DFT results

PBEsol+DMFT run on Fe6Pt5Ni (space group Immm) finished: calculated band-gap energy = 0.00 eV
r2SCAN+D3(BJ)-ATM run on C28H12F4N4O2S2 (space group P-1, triclinic), at 4 GPa (remark: doubtful) finished: electron band mass = 1.26 mₑ
HSE06 hybrid DFT run on NbAlCo (space group P63/mmc, hexagonal) (remark: doubtful: a missing or small moment may come from starting with too little spin, or none) finished: DOS within ~0.2 eV of E_F = 0.352 states/eV per atom, Hill-averaged shear modulus G_H = 68.11 GPa, VRH Young's modulus = 183.3 GPa, C11 = 296.1 GPa, C12 = 213.8 GPa, C13 = 105.7 GPa
MACE-MPA-0 (machine-learned potential) run on NiPt2AgAl4 (space group Pmmm, orthorhombic) (remark: doubtful: it relaxed to a cell whose proportions differ from the given one's by over 8%) finished: Hill-averaged shear modulus G_H = 40.88 GPa, VRH Young's modulus = 113.0 GPa, polycrystalline Poisson's ratio ν (Hill average) = 0.382, isotropic aggregate V_P = 4.706 km s⁻¹, transverse sound velocity v_t of the polycrystalline aggregate = 2.059 km s⁻¹, Debye temperature (elastic) = 285.1 K
WC run on Ti6C3N2 (space group C2/m, monoclinic) (remark: doubtful: it includes the strain energy of another functional's geometry) finished: heat of formation = -1.36 eV per atom
r2SCAN meta-GGA run on ZnH2 (space group P42/mnm), on the lattice of MgH2 finished: mean bond length between the Zn site and its 6 nearest neighbours = 1.942 Å
B3PW91 run on stannite Cu2ZnSnSe4 finished: calculated band-gap energy = 0.88 eV [expt.: Cu2ZnSnSe4 (tetragonal (kesterite or stannite), I-4): band gap 0.95 eV (300 K, spectroscopic ellipsometry)]
r2SCAN meta-GGA run on CaV3O8 (space group P21/m, monoclinic) finished: heat of formation = -2.74 eV per atom
rev-vdW-DF2 run on InAlSe3 (space group Cmc21, orthorhombic), +1.5% biaxial strain in the (010) plane finished: atomic volume = 26.5 A^3/atom
r2SCAN meta-GGA run on Cr3GaC2 (space group P63/mmc), -0.5% uniaxial strain along [11-20] finished: net magnetization = 0.74 Bohr magnetons per atom
r2SCAN meta-GGA run on RuPd4IrSi3 (space group Amm2, orthorhombic) finished: DOS within ~0.2 eV of E_F = 0.526 states/eV per atom, Hill-averaged shear modulus G_H = 62.65 GPa, VRH Young's modulus = 170.3 GPa, polycrystalline Poisson's ratio ν (Hill average) = 0.359, isotropic aggregate V_P = 5.218 km s⁻¹, transverse sound velocity v_t of the polycrystalline aggregate = 2.444 km s⁻¹
HSEsol run on NiBiNO (space group P4/nmm, tetragonal), at 6 GPa finished: calculated band-gap energy = 0.00 eV
r2SCAN meta-GGA run on Sr3Pb5O8 (space group I4mm, tetragonal) finished: median optical excitation energy = 5.372 eV
HSE06+D3 run on Ga7AlTe2Se6 (space group P3m1, trigonal) finished: lattice parameter a = 3.838 Å, unit-cell parameter c = 33.17 Å, ρ_calc = 4.881 g cm⁻³, average nearest-neighbor distance ⟨d_NN⟩ = 2.482 Å, shortest Se nearest-neighbour distance = 2.466 Å, maximum distance from Se to its first-shell neighbors = 2.486 Å
PET-MAD-S 1.6 (machine-learned potential) run on V4GaPb (space group P4/mmm, tetragonal) finished: atomic volume = 15.2 A^3/atom
r2SCAN meta-GGA run on Hf3Ta4TiSi4 (space group Amm2, orthorhombic), -2% biaxial strain in the (001) plane finished: DOS within ~0.4 eV of E_F = 0.501 states/eV per atom, strain energy = 16.57 meV atom⁻¹, average in-plane stress (σ_xx + σ_yy)/2 (tensile > 0) = -8.240 GPa
SevenNet-l3i5 (machine-learned potential) run on In5GaP5As (space group Pmm2, orthorhombic) finished: heat of formation = -0.25 eV per atom
DFT-LDA run on rhombohedral Bi2Se3, -0.5% uniaxial strain along [11-20] finished: calculated band-gap energy = 0.37 eV [expt.: unstrained Bi2Se3 (rhombohedral tetradymite, R-3m): band gap 0.22 eV (10 K, luminescence)]
r2SCAN meta-GGA run on Hf2TaCo9 (space group R-3m, rhombohedral), +1.5% biaxial strain in the (0001) plane finished: strain perpendicular to the (0001) plane = -1.120 %
BLYP run on TiFe3Tl2 (space group P4/mmm, tetragonal) (remark: doubtful) finished: DOS within ~0.2 eV of E_F = 0.878 states/eV per atom, spin polarization around the Fermi energy = -48.91 %, maximum spin magnetic moment on a single atom = 2.472 Bohr magnetons
HSE06+D3(BJ) run on VS3 (space group P-1, triclinic) finished: maximum spin magnetic moment on a single atom = 1.176 Bohr magnetons
r2SCAN meta-GGA run on Cr4MgGa (space group P4/nmm, tetragonal) (remark: not the ground state; doubtful) finished: net magnetization = 0.05 Bohr magnetons per atom
SevenNet-0 (machine-learned potential) run on B7N5P2 (space group R3m, rhombohedral) finished: heat of formation = -0.60 eV per atom
PET-MAD-S 1.6 (machine-learned potential) run on GaAlNSb (space group P3m1, trigonal) finished: heat of formation = 0.00 eV per atom
r2SCAN meta-GGA run on Pb5S2SeTe2 (space group I4mm, tetragonal), at 0.5 GPa finished: ΔV/V_0 = -1.315 %
HISS run on ZrNbZn6 (space group Cmmm, orthorhombic), P4/mmm order finished: DOS within ~0.4 eV of E_F = 0.380 states/eV per atom
r2SCAN meta-GGA run on CaPd5 (space group F-43m) finished: heat of formation = -0.34 eV per atom
HSE06 hybrid DFT run on Sc5Ga3N8 (space group C222, orthorhombic) finished: atomic volume = 10.7 A^3/atom
TM run on Pt5Cd (space group Cmmm, orthorhombic) finished: heat of formation = -0.14 eV per atom
DFT (PBEsol) run on Nb11Ta (space group Cmmm, orthorhombic), at 9 GPa finished: atomic volume = 16.8 A^3/atom
DFT (PBEsol) run on CdNbF6 (space group Fm-3m) finished: lowest optical phonon frequency at Γ (imaginary shown as negative) = -25.57 cm-1
DFT-LDA run on Sr3Zn (space group P4/mmm), +1% biaxial strain in the (001) plane finished: calculated band-gap energy = 0.00 eV